Within r²SCAN, Sn3(P2O7)2 (P21/c) (at 300 K) is found to have a lattice thermal conductivity of 1.5 W/(m K), an isotopically pure lattice thermal conductivity of 1.5 W/(m K), a lattice thermal conductivity in 100 nm grains of 1.1 W/(m K), a lattice thermal diffusivity of 0.78 mm²/s, an isochoric heat capacity of 1.88 MJ/(m³ K) and a heat capacity weighted anharmonic linewidth percent of frequency of 2.6.
Within HSE06+SOC, hole carriers in silicon(IV) sulfide (P21/c, No. 14) is found to have a Seebeck coefficient at 300 K (doping 1e+18 per cm³) of 692 μV/K, a Seebeck coefficient at 300 K (doping 1e+19 per cm³) of 494 μV/K, a Seebeck coefficient at 300 K (doping 1e+20 per cm³) of 301 μV/K and a Seebeck coefficient at 300 K (doping 1e+21 per cm³) of 128 μV/K.
Within r²SCAN, MgMnIn4S8 (R3m) (at 300 K) is found to have a lattice thermal conductivity of 5.2 W/(m K), an isotopically pure lattice thermal conductivity of 5.2 W/(m K), a lattice thermal conductivity in 100 nm grains of 2.3 W/(m K), a lattice thermal diffusivity of 3.0 mm²/s, an isochoric heat capacity of 1.70 MJ/(m³ K) and a heat capacity weighted anharmonic linewidth percent of frequency of 2.3.
Na2C2O4 (P21/c) was studied in r²SCAN, where its strongest infrared line equals 1642 cm-1, its strongest infrared line's intensity equals 1506 km/mol, its total infrared intensity equals 3034 km/mol and its highest polar longitudinal frequency equals 1742 cm-1.
Within r2SCAN+rVV10, SrSb2O4 (C2/m, No. 12) is found to have an energy above hull of 6 meV/atom, a cohesive energy of 4.76 eV/atom, a density of 5.22 g/cm³ and a formation energy with spin-orbit coupling of -2.047 eV/atom.
C40 tantalum disilicide was studied in r²SCAN, where its volume equals 14 Å³/atom. When it is measured, the volume is 14.47 Å³/atom (diffraction).
UK2Cl6 (P-1, No. 2) was studied in r2SCAN+U, where its mean on site force constant (K) equals 25 N/m, its mean on site force constant (U) equals 251 N/m and its mean on site force constant (Cl) equals 56 N/m.
Within r2SCAN+rVV10, haydeeite (Cu3MgO6H6Cl2) is found to have a computed least direct gap of 1.54 eV.
Within r2SCAN+SOC, hole carriers in Ge3Te2Se (P-3m1, No. 164) (remark: The undoped crystal's own electrons and holes change the coefficient by 10 μV/K or more up to 10¹⁸ per cm³ at 300 K, up to 10¹⁹ at 600 K and up to 10²⁰ at 900 K, and the second set's often at heavier doping and lower temperature too. Those values hang on the gap, and on giving electrons and holes the same relaxation time. r2SCAN usually makes a gap too narrow. HSE06 gives these bands a gap of 0.29 eV) is found to have a Seebeck coefficient at 600 K (doping 1e+18 per cm³) of 84 μV/K, a Seebeck coefficient at 600 K (doping 1e+19 per cm³) of 150 μV/K and a Seebeck coefficient at 600 K (doping 1e+20 per cm³) of 152 μV/K.
zinc orthosilicate (I-42m, No. 121) was studied in r²SCAN, where its largest shear thickness coupling k2 equals 7.4 %, its largest clamped film e31f equals 0.56 C/m² and its largest harvesting figure equals 5.2 GPa.
Within HSE06+SOC, CB electrons in AgC3N2H6S (P-1, No. 2) is found to have a Seebeck coefficient at 900 K (doping 1e+18 per cm³) of -668 μV/K, a Seebeck coefficient at 900 K (doping 1e+19 per cm³) of -470 μV/K, a Seebeck coefficient at 900 K (doping 1e+20 per cm³) of -274 μV/K and a Seebeck coefficient at 900 K (doping 1e+21 per cm³) of -96 μV/K.
ZnIn2Te3Se (P1) was studied in r2SCAN+rVV10 and r2SCAN, where its strongest Raman line equals 109 cm-1, its strongest Raman line percent of area equals 44, its strongest Raman line efficiency equals 11000 ×10⁻⁹ per cm per sr, its total Raman efficiency equals 25000 ×10⁻⁹ per cm per sr and its mean electronic permittivity equals 8.35.
Within r2SCAN+SOC, GaIn3F6 (Fmmm, No. 69) (remark: The undoped crystal's own electrons and holes change the coefficient by 10 μV/K or more up to 10¹⁸ per cm³ at 900 K, and the second set's often at heavier doping and lower temperature too. Those values hang on the gap, and on giving electrons and holes the same relaxation time. r2SCAN usually makes a gap too narrow. HSE06 gives these bands a gap of 1.83 eV) is found to have a undoped conductivity over relaxation time (900 K) of 0.0049 ×10¹⁸ per Ω m s.
GaSrPO (P63mc, No. 186) was studied in r²SCAN, where its energy above hull equals 0.0 meV/atom, its cohesive energy equals 4.53 eV/atom and its density equals 4.33 g/cm³.
Sr2InNbO6 (P21/c) was studied in r²SCAN, where its rms displacement along one axis at 298 K (Sr) equals 0.087 Å, its rms displacement along one axis at 298 K (In) equals 0.059 Å, its rms displacement along one axis at 298 K (Nb) equals 0.057 Å and its rms displacement along one axis at 298 K (O) equals 0.090 Å.
Within r2SCAN+SOC, CB electrons in Cu3POSe3 (Cm, No. 8) (remark: The undoped crystal's own electrons and holes change the coefficient by 10 μV/K or more up to 10¹⁸ per cm³ at 600 K and up to 10¹⁹ at 900 K, and the second set's often at heavier doping and lower temperature too. Those values hang on the gap, and on giving electrons and holes the same relaxation time. r2SCAN usually makes a gap too narrow. HSE06 gives these bands a gap of 1.28 eV) is found to have a Seebeck coefficient at 900 K (doping 1e+18 per cm³) of -223 μV/K, a Seebeck coefficient at 900 K (doping 1e+19 per cm³) of -343 μV/K, a Seebeck coefficient at 900 K (doping 1e+20 per cm³) of -214 μV/K and a Seebeck coefficient at 900 K (doping 1e+21 per cm³) of -99 μV/K.